DFT results

compound, space group, case, method, remark, result, experiment
YGa2, P6/mmm, -, DFT-PBEsol, -, crystallographic density Dx 6.26 g/cm3; E_compound − E_competing phases -39 meV/atom; electronic density of states at the Fermi level N(EF) 0.40 per eV per atom, -
Y3Sc2Sb3, P6_3/mcm, -, DFT (r2SCAN), -, shear modulus of elasticity 44 GPa; Young modulus 110 GPa, -
Cu16AlB15Se32, I-4, -, r²SCANh, -, theoretical band gap 2.4 eV, -
HgPb26, Fm-3m, -, DFT (r2SCAN), -, magnetic moment 0.0 μB/atom, -
Fe5Ir3, Cmmm, -, DFT (r2SCAN), -, lowest E_f (antisite pair) 0.10 eV, -
C5H3O5N3, Pna2_1, -, r²SCAN+rVV10, -, average volume per atom 10 Å3/atom, "volume = 10.66 Å³/atom (298 K, diffraction)"
Fe4Al3, I4/mmm, -, DFT (r2SCAN), -, "current spin polarization (I_maj − I_min)/(I_maj + I_min) 0.00 %; smallest principal plasma frequency 2.21 eV; maximum directional plasma frequency ωp,max 3.41 eV; product of bulk resistivity and electron mean free path 22.2 10⁻¹⁶ Ω m²; minimum ρλ over the transport axes 18.6 10⁻¹⁶ Ω m²; resistivity scaling figure of merit ρ0 × λ (worst axis) 36.5 10⁻¹⁶ Ω m²", -
Co3Ni9P4, P1, (111) surface, DFT (r2SCAN), -, meta-GGA (r2SCAN) adsorption energy for *H -0.65 eV; r2SCAN-calculated adsorption energy E_ads for CO -1.917 eV; r²SCAN adsorption energy difference ΔE_H − ΔE_CO 1.27 eV, -
IrGe, Pnma, -, DFT (r2SCAN), -, crystallographic density Dx 14.05 g/cm3; E_compound − E_competing phases -17 meV/atom; E_coh 5.82 eV/atom; electronic density of states at the Fermi level N(EF) 0.52 per eV per atom, -
Ti2VO5, Cmcm, -, r²SCAN+U, -, formation energy from the elements -3.0 eV/atom, -
Lu24Cu7MoO48, P1, -, r²SCAN+U, -, shear modulus of elasticity 70 GPa; Young modulus 182 GPa, -
ScAg3Zn8, P3m1, -, DFT (r2SCAN), -, crystallographic density Dx 8.00 g/cm3; E_compound − E_competing phases 32 meV/atom; E_coh 2.17 eV/atom; electronic density of states at the Fermi level N(EF) 0.35 per eV per atom, -
tetragonal garnet calcium metagermanate, -, -, G0W0 with the Bethe-Salpeter equation (from r²SCAN), "estimated for the indirect exciton, with the direct one at 5.27 eV", theoretical Eg^opt (G0W0+BSE) 5.17 eV, -
ordered ZnTe0.8Se0.2, P3m1, -, DFT (r2SCAN), -, electronic contribution to the dielectric constant from r2SCAN 7.45, -
ZrGe2, Cmcm, (010) surface, DFT (r2SCAN), "on (010), next to Ge and Zr", "r2SCAN H2(g) dissociative chemisorption barrier 0.63 eV; energy barrier for H2 dissociation from the molecularly adsorbed state (r²SCAN) 0.71 eV; transition-state energy ETS for dissociative adsorption of H2 (r²SCAN) 0.63 eV; E_ads(dissociated H2, adjacent fragments, r2SCAN) 0.49 eV", -
orthorhombic lanthanum scandium oxide, Pnma, (100) surface, r²SCAN+rVV10, -, γ_surf 1.5 J m⁻², -
SrRuB, P4/nmm, (001) surface, DFT (r2SCAN), -, γ_surf 0.4 J m⁻², -
ordered Mg0.5Hg0.5Te, R3m, -, r²SCAN+rVV10, -, crystallographic density Dx 5.86 g/cm3; E_compound − E_competing phases 11 meV/atom; E_coh 2.48 eV/atom, -
ZrNi4Zn, F-43m, -, DFT (r2SCAN), -, magnetic moment 0.0 μB/atom, -
Ca2AlNbO6, Fm-3m, -, hybrid DFT (HSE06), -, theoretical band gap 4.5 eV, -
ThZr5N5, C2/m, -, DFT (r2SCAN), -, compression modulus 205 GPa, -
As2Te2Se, R-3m, (0001) surface, r²SCAN+rVV10, -, ionisation energy 5.0 eV, -
Sr3Ga2Si2, Immm, -, DFT (r2SCAN), -, formation energy from the elements -0.6 eV/atom, -
OsSi4P4, P1, -, hybrid DFT (HSE06), -, theoretical Eg^dir 2.57 eV; theoretical band gap including spin-orbit coupling 1.95 eV, -
Y3Zn2Al3, Cmcm, point defect He_i, DFT (r2SCAN), in a cell of 32 atoms, interstitial helium binding energy -1.12 eV; V(host + one He atom) − V(host) 3.6 Å3, -
Mg3GaN, Pm-3m, (100) surface, the study of adsorption in HSE06 (starting from r²SCAN's structures), -, DFT-HSE06 adsorption energy of atomic chlorine -2.203 eV, -
beta-triboron silicide, -, point defect Be_Si, "the study of a defect (r²SCAN, against HSE06's band edges)", -, ΔEf of the defect at midgap under optimal growth conditions for its formation 2.77 eV, -
Ba2HfO4, I4/mmm, face: (1 0 0), "a learned potential, on slabs that it relaxed and DFT didn't", -, "average surface energy of the equilibrium crystal shape from slabs relaxed with a machine-learned potential rather than DFT 0.99 J m⁻²; relative area of the predominant {hkl} family on the equilibrium crystal shape (ECS), from MLIP-optimized slabs without DFT reoptimization 43 %; Wulff shape flatness (MLIP-relaxed slabs, no DFT relaxation) 1.506; Wulff shape elongation (MLIP-relaxed slabs, no DFT relaxation) 1; Wulff shape sphericity (MLIP-relaxed slabs, no DFT relaxation) 0.86; area fraction of {100} facets in the Wulff shape (MLIP-relaxed slabs, no DFT relaxation) 14 %", -
BaSm2O4, Pnma, -, DFT (r2SCAN), no self-trapped carrier was found, self-trapping energy of the electron polaron 0.00 eV, -
RbSrBO3, P6_3/mmc, -, hybrid DFT (HSE06), -, theoretical Eg^dir 4.84 eV; theoretical band gap including spin-orbit coupling 4.84 eV, -
Ba5Zn2(BO3)4F2, C2/c, -, hybrid DFT (HSE06), -, theoretical band gap 5.4 eV, -
HoMgIn, P-62m, (20-21) surface, DFT (r2SCAN), -, γ_surf 1.2 J m⁻², -